ordered Mg₀.₂Zn₀.₈Te₀.₄Se₀.₆ (space group Cm, #8)
functional: rev-vdW-DF2
calculated smallest direct gap: 0.982 eV

B2 YAl
functional: r²SCAN
volume: 23.4 Å³ per atom

CaCu₄P₂ (space group R3̄m, #166)
functional: HSE
elastic constant C33: 147.1 GPa
elastic constant C44: 32.75 GPa
Poisson's ratio (Hill average): 0.307
longitudinal speed of sound in a polycrystal: 5.138 km/s
transverse speed of sound in a polycrystal: 2.713 km/s
elastic Debye temperature: 365.6 K

LaPd₅Sn₂ (space group I4/mmm, #139)
functional: DFT-LDA
formation energy: -0.55 eV per atom

Rb2KTeH (space group P4/mmm)
functional: r2SCAN+D3(BJ)-ATM
electron effective mass: 0.45 electron masses

Zn2Sn2P3Sb (space group C2)
functional: GGA-PBEsol
remark: doubtful: the gap is so narrow that the bands may be inverted
hole mass (harmonic mean over directions): 0.078 m_e

AgCu (space group P4/nmm)
functional: r²SCAN
volume: 14.4 Å³ per atom

ordered Cd₀.₇₅Zn₀.₂₅S₀.₇₅Te₀.₂₅ (space group P3m1, #156), +1.5% isotropic strain within the (0001) plane
functional: BEEF-vdW
energy relative to the unstrained cell: 2.474 meV/atom
mean in-plane stress, positive in tension: 1.081 GPa

lutetium orthoaluminate (space group R3̄c, #167)
functional: GGA-PBEsol
formation energy: -3.33 eV per atom

ordered In₀.₇₅Ga₀.₂₅Te₀.₅Se₀.₂₅S₀.₂₅ (space group Cm, #8)
functional: r2SCAN+D3(BJ)
mean distance from Se to its 3 nearest neighbours: 2.567 Å
mean distance from S to its 3 nearest neighbours: 2.548 Å

ordered PbS₀.₆Te₀.₄ (space group C2/m, #12)
functional: SevenNet-l3i5 (machine-learned potential)
volume: 30.2 Å³ per atom

CrZnSn₂O₆ (space group R3, #146)
functional: HSE
volume: 11.6 Å³ per atom

delta-tungsten mononitride
functional: r²SCAN
density of states within about 0.4 eV of the Fermi level: 0.511 states/eV per atom
shear modulus (Hill average): 177.9 GPa
Young's modulus (Hill average): 464.9 GPa
elastic constant C11: 681.7 GPa
elastic constant C12: 201.3 GPa
elastic constant C13: 281.3 GPa
experiment: WN (phase not stated): Young's modulus = 390 GPa (single crystal)

CsRb₂K₃TeS₂Se₃ (space group P1, #1)
functional: PET-MAD-S 1.6 (machine-learned potential)
volume: 38.0 Å³ per atom

Rb₃CuI₂ (space group Immm, #71), +0.5% isotropic strain within the (001) plane
functional: MACE-MPA-0 (machine-learned potential)
energy relative to the unstrained cell: 0.117 meV/atom
mean in-plane stress, positive in tension: 0.074 GPa

ordered Mg₀.₅Zn₀.₅SiAs₂ (space group Pc, #7)
functional: GGA-PBEsol
remark: doubtful
static dielectric constant: 13.4

Sc₂Ni₂Te (space group P6̄m2, #187)
functional: r²SCAN
elastic constant C33: 136.9 GPa
elastic constant C44: 2.58 GPa
Poisson's ratio (Hill average): 0.454

W₂AlC (space group P6₃/mmc, #194)
functional: r²SCAN
density of states within about 0.2 eV of the Fermi level: 0.602 states/eV per atom

ordered Mo₀.₂₅W₀.₇₅ (space group Immm, #71), -2% isotropic strain within the (010) plane
functional: EAM (force field)
volume: 15.5 Å³ per atom

ordered Sr₀.₅Ca₀.₅Al₀.₅Ga₀.₅ (space group F4̄3m, #216)
functional: GGA-PBEsol
formation energy: -0.26 eV per atom

ordered In₀.₂₅Ga₀.₇₅N (space group R3m, #160)
functional: GGA-PBEsol
lowest optical phonon at the zone centre (negative if imaginary): 73.91 cm⁻¹

Ca5Se4Te (space group I4/m)
functional: B1WC
volume: 26.6 Å³ per atom

BClBrI (space group P2₁/m, #11), under 1 GPa pressure
functional: RS-DDH
calculated band gap: 5.56 eV

MnGa (space group P2₁3, #198)
functional: GGA-PBEsol
lowest optical phonon at the zone centre (negative if imaginary): 78.38 cm⁻¹

CaRhCoP₂ (space group I4̄m2, #119), strained +4.5% in shear between [110] and [001]
functional: r²SCAN
density of states within about 0.2 eV of the Fermi level: 0.448 states/eV per atom
spin polarisation near the Fermi level: 24.64 %
largest spin moment on one atom: 1.108 μB
energy relative to the unstrained cell: 8.233 meV/atom
shear stress: 3.933 GPa

Ba₂SrTl₃S₃Cl₃ (space group Cm, #8)
functional: sX-LDA
volume: 31.3 Å³ per atom

Ca₂SnF₈ (space group C2/m, #12), fixed Sr₂SnF₈ cell
functional: GGA-PBEsol
lowest optical phonon at the zone centre (negative if imaginary): 79.53 cm⁻¹

ordered In₀.₄Ga₀.₆N (space group Imm2, #44)
functional: r2SCAN0
calculated smallest direct gap: 2.577 eV
experiment: In0.4Ga0.6N (alloy, P63mc): band gap = 2.05 eV (film, optical transmission)

Mg₃Cd₃S₄Te₂ (space group P3m1, #156), fixed Mg₃Zn₃S₄Te₂ cell
functional: r2SCAN+SOC
calculated smallest direct gap: 0.728 eV

SrSc₂HfO₆ (space group R3, #146)
functional: SCAN
calculated band gap: 5.05 eV

silver aluminium diselenide (space group P4̄m2, #115)
functional: ωB97X
volume: 25.1 Å³ per atom
experiment: AgAlSe2 (I-42d): volume = 23.83 Å³/atom (diffraction)

Al₃BP₃As (space group Pmm2, #25)
functional: HSE
calculated smallest direct gap: 1.524 eV